We ran HSE06 on MgPb$_{3}$SnTe$_{5}$ (R3m, #160) (R3m chemical order, 21% hetero-pairs) and found that its calculated band gap is 0.8 eV.
We ran PBEsol on USb$_{2}$ (Pnma, #62) and found that its net moment is 0.7 μB/atom.
We ran CHGNet 0.3.0 (machine-learned potential) on CoNi$_{5}$O$_{8}$ (F$\bar{4}$3m, #216) ((111) in-plane biaxial strain of +2%) and found that its volume is 10 Å³/atom.
When H$_{4}$MnAs$_{3}$NS$_{6}$ (R3, #146) ((0001) in-plane biaxial strain of +2.25%) is calculated with HSE06, the calculated band gap is 3.1 eV. As measured, unstrained H4MnAs3NS6 (R3) has a band gap of 2.08 eV (optical absorption edge).
We ran PBEsol on Ga$_{2}$BPAs$_{2}$ (Imm2, #44) ((001) in-plane biaxial strain of +1%) (remark: doubtful: the gap is so narrow that the bands may be inverted) and found that its hole mass (harmonic mean over directions) is 0.170 m_e.
When W$_{5}$CoRu$_{5}$Pt (Imm2, #44) is calculated with r2SCAN+rVV10, the energy of formation is 0.0 eV/atom.
We ran WC on MgCd$_{3}$S$_{4}$ (R3m, #160) and found that its calculated smallest direct gap is 1.220 eV.
When Ca$_{6}$Cd$_{2}$N (Fm$\bar{3}$m, #225) ((111) in-plane biaxial strain of -0.5%) is calculated with PBEsol, the density of states within about 0.2 eV of the Fermi level is 0.845 states/eV per atom, the energy relative to the unstrained cell is 0.320 meV/atom and the mean in-plane stress, positive in tension is -0.377 GPa.
We ran r2SCAN+D3(BJ) on C$_{2}$H$_{2}$N$_{2}$S (Pnma, #62) (P = 4 GPa) (remark: without LO-TO splitting) and found that its top optical phonon is 3521 cm-1.
We ran PBEsol on MoPtCo (P2$_{1}$/m, #11) and found that its mean distance from the Pt site to its 12 nearest neighbours is 2.675 Å.
When NbRu2Cu (P4/mmm) is calculated with SCAN+rVV10, the density of states within about 0.2 eV of the Fermi level is 0.849 states/eV per atom and the mean Fermi velocity is 3.683 10⁵ m/s.
When Cs$_{3}$Nb$_{2}$S$_{11}$ (C2/c, #15) is calculated with PBEsol, the density is 3.284 g/cm³, the mean distance to the nearest neighbour is 2.371 Å, the lattice constant a is 36.38 Å, the lattice constant b is 8.293 Å, the lattice constant c is 12.71 Å and the β of the conventional cell is 98.75 °.
We ran B1WC on InAl$_{3}$Se$_{4}$ (P6$_{3}$mc, #186) and found that its onset of strong absorption (10 per μm) is 3.260 eV, its reflectance at 589 nm is 21.88 %, its refractive index at 589 nm is 2.758, its extinction coefficient at 589 nm is 0.000, its refractive index at 193 nm is 2.246 and its extinction coefficient at 193 nm is 2.345.
We ran r2SCAN on LiAlSiS$_{4}$ (I$\bar{4}$, #82) and found that its volume is 21 Å³/atom.
When cubic CsMnCl$_{3}$ ((001) in-plane biaxial strain of +3%) is calculated with PBE0, the largest spin moment on one atom is 4.546 μB.
When T′-phase La$_{2}$CuO$_{4}$ is calculated with HSE06, the calculated band gap is 0.0 eV.
When CrPt5 (Pm) (+1.2% uniaxial strain along [010]) is calculated with PBEsol, the longest distance from Pt to its first shell of neighbours is 2.879 Å and the mean transverse strain is -0.331 %.
When Sr$_{2}$TeCl$_{2}$ (P$\bar{3}$m1, #164) is calculated with rev-vdW-DF2, the bulk modulus is 36 GPa.
We ran r2SCAN on Lu3AlO6 (Cmc21) (+3.6% biaxial strain in the (100) plane) (remark: doubtful) and found that its hole mass (harmonic mean over directions) is 1.558 m_e.
When Co$_{2}$Pt$_{3}$Ni$_{2}$ (I4mm, #107) (uniaxially strained by +2.4% along [110], zero transverse strain) is calculated with r2SCAN, the net moment is 0.9 μB/atom.
When VCo$_{7}$ (P$\bar{6}$m2, #187) is calculated with SevenNet-l3i5 (machine-learned potential), the elastic constant C44 is 61.16 GPa, the Poisson's ratio (Hill average) is 0.310, the longitudinal speed of sound in a polycrystal is 5.353 km/s, the transverse speed of sound in a polycrystal is 2.806 km/s and the elastic Debye temperature is 422.5 K.
When BPH$_{5}$Br (Cmc2$_{1}$, #36) is calculated with PBEsol+D3 (remark: doubtful), the hole mass (harmonic mean over directions) is 3.040 m_e.
When La₂TbAg (P4/mmm, tetragonal) is calculated with MACE-MPA-0 (machine-learned potential), the volume is 32 Å³/atom.
We ran optB86b-vdW on Nb$_{3}$WTi$_{2}$C$_{6}$ (P$\bar{3}$m1, #164) and found that its density of states within about 0.4 eV of the Fermi level is 0.363 states/eV per atom.